Calculated properties

## Ta5W (Cmmm, orthorhombic)
r2SCAN+SOC results
volume: 17.6 Å³ per atom

## Ni3GeSi2 (P21/m, monoclinic), neutral Ge monovacancy (V(Ge)), supercell of 24 atoms
PBEsol results
density of states within about 0.4 eV of the Fermi level: 0.274 states/eV per atom

## Ac4Cu3AgO4SeS3 (Cm, monoclinic)
HSE06 results
energy of mixing from Ac4Cu4O4SeS3 and Ac4Ag4O4SeS3 in the I4mm structure: 9.436 meV/atom

## CaCu2Si (P63/mmc, hexagonal), substitutional Zn on the Cu site (Zn(Cu)), 1 out of 16
r2SCAN+D3(BJ) results
substitution energy: 0.17 eV

## (010) Sr3Mg2Au3Sn surface (Amm2, orthorhombic), 6.7 Å thick
HSE12s results
calculated band gap: 0.00 eV

## SrNbNO2 (P4mm, tetragonal), substitutional Si on the N site (Si(N)), 1 out of 8
r2SCAN results
calculated widest gap near the Fermi level: 0.659 eV
calculated gap between filled and empty levels: 0.000 eV
observed: undoped SrNbNO2 (alloy, I4/mcm): band gap = 1.9 eV (optical absorption edge)

## Fe11Si5 (Pm-3m), Li substituting for Fe (next to 8 Fe), 1 in 22
PET-OMat-S (machine-learned potential) results
substitution energy: 0.30 eV

## 1T-SnSSe, sheet, 1 monolayer
r2SCAN+D3(BJ) results
hole mass (harmonic mean over directions): 0.389 m_e

## (010) BaSnS3 surface (Pnma, orthorhombic), 5.9 Å thick
PBEsol results
surface energy: 0.52 J/m²

## In3Ga3Se5Te (P3m1, trigonal)
GAM results
calculated widest gap near the Fermi level: 0.459 eV
calculated gap between filled and empty levels: 0.459 eV

## Rh3CoRu3Ti (Pmm2, orthorhombic)
r2SCAN results
density of states within about 0.4 eV of the Fermi level: 1.008 states/eV per atom
spin polarisation near the Fermi level: 4.60 %
largest spin moment on one atom: 1.830 μB

## SnSiO4 (P63)
rigid-ion Morse (force field) results
remark: doubtful
volume: 22.5 Å³ per atom

## MgNi2P2 (I4/mmm, tetragonal), substitutional Pt on the Ni site (Pt(Ni)), 1 out of 10
PBEsol results
density of states within about 0.4 eV of the Fermi level: 0.407 states/eV per atom

## Mn2CoGa (F-43m, cubic), substitutional Cu on the Co site (Cu(Co)), 1 out of 8
r2SCAN results
lattice constant a: 5.931 Å
mean distance from the doped site to its 8 nearest neighbours: 2.601 Å
change in volume per atom: 1.960 %

## Y3InN (Pm-3m, cubic)
r2SCAN results
volume: 22.3 Å³ per atom

## (100) Hf2B3 surface (Cmcm, orthorhombic), 5.2 Å thick
HSEsol results
density of states within about 0.2 eV of the Fermi level: 0.396 states/eV per atom

## MoAgCl6 (R-3, rhombohedral), substitutional Ta on the Mo site (Ta(Mo)), 1 out of 4
BEEF-vdW results
density of states within about 0.4 eV of the Fermi level: 0.367 states/eV per atom
spin polarisation near the Fermi level: 89.34 %
net spin moment of the cell: 3 μB
largest spin moment on one atom: 0.920 μB

## (10-10) MgY4Zn2Al surface (R-3m, rhombohedral), 5.9 Å thick
r2SCAN results
work function: 3.29 eV

## LaPd4Ag2 (I4/mmm), neutral La vacancy, 28-atom cell
PBEsol results
remark: doubtful: the average over energy may be far from the value at the Fermi level itself, and can even change the other way
density of states within about 0.4 eV of the Fermi level: 0.517 states/eV per atom

## hexagonal perovskite Ba5Nb4O15, substitutional Hf on the Nb site (Hf(Nb)) (3-fold site), 1 out of 4
PBEsol results
net spin moment of the cell: 1.002 μB
largest spin moment on one atom: 0.248 μB

## BaSr2Ga2Al3 (P63/mmc, hexagonal), substitutional Hg on the Ga site (Hg(Ga)), 1 out of 8
r2SCAN+D3(BJ)-ATM results
density of states within about 0.4 eV of the Fermi level: 0.387 states/eV per atom

## KRb3Li4Te4 (I4mm)
PBEsol results
remark: doubtful
hole mass (harmonic mean over directions): 0.756 m_e

## V4PdS8 (I-4m2, tetragonal), neutral S monovacancy (v(S)) (4-fold site), supercell size: 26 atoms, reference: pure elements
BEEF-vdW results
remark: doubtful: it includes the strain energy of another functional's geometry
defect formation energy: 0.89 eV

## (100) PrCo2Si2 surface (I4/mmm, tetragonal), 3.9 Å thick
SevenNet-0 (machine-learned potential) results
surface energy: 1.50 J/m²

## Ca3PdIn3Ge2 (P31m, trigonal), neutral antisite Pd on the Ge sublattice (Pd(Ge)), supercell of 27 atoms
PBEsol results
density of states within about 0.4 eV of the Fermi level: 0.363 states/eV per atom

## LaRu (P63/mmc), neutral C interstitial, 32-atom cell
r2SCAN+rVV10 results
remark: doubtful
density of states within about 0.4 eV of the Fermi level: 0.579 states/eV per atom

## (11-20) Mo4C3 surface (R3m, rhombohedral), 4.5 Å thick
HSE12 results
work function: 4.09 eV

## (100) SrZnSb2 surface (I4/mmm, tetragonal), 4.4 Å thick
r2SCAN results
mean distance to the nearest neighbour: 2.872 Å
distance between the film's outermost nuclei: 7.492 Å
shortest distance between two atoms: 2.626 Å

## VPtB (Cmcm, orthorhombic)
HSE06 results
density of states within about 0.2 eV of the Fermi level: 0.479 states/eV per atom

## SnGe4SSe4 (R3m), (11-20) surface, 7.9 Å film
HISS results
calculated band gap: 1.55 eV

## (10-10) CsKNa2Te2 surface (P-3m1, trigonal), 13.9 Å thick
HSE06 results
mean distance to the nearest neighbour: 3.226 Å
distance between the film's outermost nuclei: 12.40 Å
shortest distance between two atoms: 2.913 Å

## Ca2Rh3NiGa4 (P-4m2, tetragonal), neutral Ga monovacancy (V(Ga)) (site 2 of 3), supercell of 30 atoms
r2SCAN results
density of states within about 0.4 eV of the Fermi level: 0.378 states/eV per atom